Calculated properties

crystal & symmetry & case & theory & remark & atomic volume [A^3/atom] & expt. \\
\hline
alpha-SnS & - & ε_biax = +1% in the (100) plane & PET-OMAD-S (machine-learned potential) & doubtful: it relaxed to a cell whose proportions differ from the given one's by over 8% & 23.5 & unstrained SnS (Pnma): volume = 24.31 Å³/atom (diffraction) \\
ZnRuAs & P4/nmm & - & HSE & - & 15.8 & - \\